HSE06 gives Ru<sub>4</sub>IrPdGe<sub>2</sub> (#115) (on the lattice of Fe4IrPdGe2) (remark: doubtful: it relaxed to a cell whose proportions differ from the given one's by over 8%) a density of electronic states g(E) within roughly 0.2 eV on either side of the Fermi level of 0.447 states/eV per atom. HSE06 predicts that In<sub>4</sub>N<sub>2</sub>AsSb (#115) (+1.5% uniaxial strain along [100], other dimensions held) has a density of electronic states g(E) within roughly 0.2 eV on either side of the Fermi level of 0.155 states/eV per atom. AM05 predicts that Ag<sub>2</sub>AuIn (#123) (on the lattice of Ni2AuIn) has a density of electronic states g(E) within roughly 0.2 eV on either side of the Fermi level of 0.244 states/eV per atom and a mean Fermi speed of 12.98 10⁵ m/s. LDA gives LaCo (#194) (+0.5% biaxial strain in the (0001) plane) a density of electronic states g(E) within roughly 0.2 eV on either side of the Fermi level of 0.742 states/eV per atom, a mean Fermi speed of 3.437 10⁵ m/s, an electron spin polarization in an energy window around E<sub>F</sub> of -1.46 %, a largest on-site spin moment of 0.604 μB, a strain energy of -13.69 meV atom⁻¹ and a half-trace of the in-plane stress tensor (compression negative) of 0.636 GPa. HSE06 predicts that Ti6Y2N (P-3m1) (at 3 GPa) has a density of electronic states g(E) within roughly 0.2 eV on either side of the Fermi level of 0.598 states/eV per atom. HSE06+D3(BJ) gives TiMoS<sub>2</sub>Se<sub>2</sub> (#156) (-1.5% uniaxial strain along [11-20]) a density of electronic states g(E) within roughly 0.2 eV on either side of the Fermi level of 0.109 states/eV per atom, a strain energy of 2.407 meV atom⁻¹ and a uniaxial tensile stress (negative in compression) of -2.824 GPa. LDA gives CoNi2Ga (P4/mmm) a density of electronic states g(E) within roughly 0.2 eV on either side of the Fermi level of 1.026 states/eV per atom, a mean Fermi speed of 2.164 10⁵ m/s, an electron spin polarization in an energy window around E<sub>F</sub> of -71.65 % and a largest on-site spin moment of 1.228 μB. HSE06 gives ScPt<sub>5</sub>Sb (#123) (at 3 GPa) a density of electronic states g(E) within roughly 0.2 eV on either side of the Fermi level of 0.087 states/eV per atom. HSE06+D3(BJ) predicts that TaTe<sub>2</sub> (#42) has a density of electronic states g(E) within roughly 0.2 eV on either side of the Fermi level of 0.681 states/eV per atom and a mean Fermi speed of 3.505 10⁵ m/s. TM gives LiTaPt2 (P4/mmm) a density of electronic states g(E) within roughly 0.2 eV on either side of the Fermi level of 0.531 states/eV per atom. LAK predicts that Pt<sub>5</sub>CuAl<sub>4</sub> (#123) has a density of electronic states g(E) within roughly 0.2 eV on either side of the Fermi level of 0.256 states/eV per atom. PBEsol predicts that TiMoInC (#186) has a density of electronic states g(E) within roughly 0.2 eV on either side of the Fermi level of 0.406 states/eV per atom. r2SCAN predicts that RuBi<sub>2</sub> (#225) has a density of electronic states g(E) within roughly 0.2 eV on either side of the Fermi level of 0.655 states/eV per atom, a mean Fermi speed of 5.824 10⁵ m/s and a total-energy difference E − E_C2/m of 111.4 meV atom⁻¹. AM05 predicts that TaRhAl<sub>5</sub> (#123) has a density of electronic states g(E) within roughly 0.2 eV on either side of the Fermi level of 0.459 states/eV per atom. MS2 gives NiAs-type ScTe (P63/mmc) (-2.4% uniaxial strain along [11-20]) a density of electronic states g(E) within roughly 0.2 eV on either side of the Fermi level of 0.770 states/eV per atom, a mean Fermi speed of 3.348 10⁵ m/s and a uniaxial tensile stress (negative in compression) of -1.527 GPa. HSE06 predicts that CdRuNi2C (P4/mmm) (+4.5% uniaxial strain along [100], other dimensions held) has a density of electronic states g(E) within roughly 0.2 eV on either side of the Fermi level of 0.118 states/eV per atom, a strain energy of 21.82 meV atom⁻¹ and a uniaxial tensile stress (negative in compression) of 12.23 GPa. LDA (VWN) predicts that potarite (PdHg) has a density of electronic states g(E) within roughly 0.2 eV on either side of the Fermi level of 0.276 states/eV per atom and a mean Fermi speed of 9.761 10⁵ m/s. PBEsol predicts that Ca<sub>6</sub>Pt<sub>2</sub>Au (#162) has a density of electronic states g(E) within roughly 0.2 eV on either side of the Fermi level of 0.565 states/eV per atom. PBEsol predicts that V<sub>3</sub>Pd (#221) has a density of electronic states g(E) within roughly 0.2 eV on either side of the Fermi level of 1.610 states/eV per atom and a mean Fermi speed of 2.760 10⁵ m/s. r2SCAN gives VPt3 (Pmmn) a density of electronic states g(E) within roughly 0.2 eV on either side of the Fermi level of 0.823 states/eV per atom. PBEsol predicts that ZnGaSnBi<sub>3</sub> (#44) (+2.25% shear strain between [001] and [100]) has a density of electronic states g(E) within roughly 0.2 eV on either side of the Fermi level of 0.148 states/eV per atom, a strain energy of 1.180 meV atom⁻¹ and a shear component of the stress tensor of 0.502 GPa. r2SCAN gives HfPd<sub>8</sub> (#139) a density of electronic states g(E) within roughly 0.2 eV on either side of the Fermi level of 0.870 states/eV per atom. PBEsol+D3(BJ) gives Cu<sub>7</sub>Ag<sub>2</sub> (#162) a density of electronic states g(E) within roughly 0.2 eV on either side of the Fermi level of 0.254 states/eV per atom. In experiments on SrMnGe (P4/nmm), the ordered moment is 3.29 μB (for Mn, at a low temperature, by neutron diffraction). PBEsol predicts that SrMnGe (P4/nmm) has a density of electronic states g(E) within roughly 0.2 eV on either side of the Fermi level of 0.663 states/eV per atom, an electron spin polarization in an energy window around E<sub>F</sub> of -29.58 %, a largest on-site spin moment of 2.297 μB, a magneto-crystalline anisotropy energy per atom (positive values indicate an easy axis) of 0.197 meV atom⁻¹, a MCA energy density (+ easy axis, − easy plane) of 1.330 MJ/m³ and a local orbital moment on the most magnetic species of 0.026 μB.